Task: estimate the DFT-LDA result for the (11-20) surface of ScAuGa [P63/mmc] (8.8 Å film) (remark: doubtful: it includes the strain energy of another functional's geometry).
Answer: surface formation energy 1.88 J m-2

Q: What does MACE-MPA-0 (machine-learned potential) give for a neutral vacant As site (site 2 of 4) in In$_5$Ga$_2$P$_3$As$_4$ [Cm, monoclinic] (pure-element reservoirs, 42-atom supercell)?
A: The defect formation energy is 1.76 eV.

Task: estimate the HSEsol result for C replacing S (site 1 of 3) in zirconium trisulphide (ZrS$_3$) [P2$_1$/m, monoclinic] (1 out of 24).
Answer: computed maximum gap around the Fermi energy 1.591 eV and computed energy gap between occupied and unoccupied states 1.591 eV
Experimentally, undoped ZrS3 (P21/m) has a band gap of 1.91 eV.

Task: estimate the GGA-PBEsol result for F replacing O in La$_5$Si$_3$O [Fmmm, orthorhombic] (1 out of 4).
Answer: substitutional energy 0.26 eV

Q: What does GGA-PBEsol give for neutral Pt on the Sc site in Mg$_2$Sc$_2$Pt$_3$ [R$\bar{3}$m, rhombohedral] (pure-element reservoirs, 49-atom supercell)?
A: The defect formation energy is 1.78 eV.

Q: What does vdW-DF-cx give for Ag replacing Pb in pyrite-type lead(IV) oxide (1 out of 8)?
A: The cell spin magnetic moment is 0.931 μ_B and the maximum atom-resolved spin moment is 0.231 μ_B.

Task: estimate the HSE06 hybrid DFT result for Si replacing Sb in Sn$_2$Sb$_2$Se$_5$ [P$\bar{3}$m1, trigonal] (1 out of 8).
Answer: computed maximum gap around the Fermi energy 0.241 eV and computed energy gap between occupied and unoccupied states 0.000 eV

Q: What does HISS give for the (010) surface of Ga$_2$AlNAs$_2$ [Cm, monoclinic] (d$_{slab}$ = 7.5 Å)?
A: The computed lowest direct bandgap is 2.447 eV.

Task: estimate the r2SCAN meta-GGA result for the (110) surface of TaAu$_5$ [P4/mmm, tetragonal] (d$_{slab}$ = 6.2 Å).
Answer: N(E) within ~0.2 eV of E$_F$ 0.559 states/eV per atom

Q: What does HSE06 hybrid DFT give for neutral Ca on the La site in BaCa$_2$LaAg$_4$ [R$\bar{3}$m, rhombohedral] (32-atom supercell)?
A: The N(E) within ~0.4 eV of E$_F$ is 0.594 states/eV per atom.

Q: What does HISS give for the (010) surface of Hf$_3$Mo$_2$Pd [Cmmm, orthorhombic] (d$_{slab}$ = 13.7 Å)?
A: The computed bandgap is 0.00 eV.

Task: estimate the HISS result for the (010) surface of MgCdSSe [Cm, monoclinic] (d$_{slab}$ = 4.2 Å).
Answer: computed bandgap 4.05 eV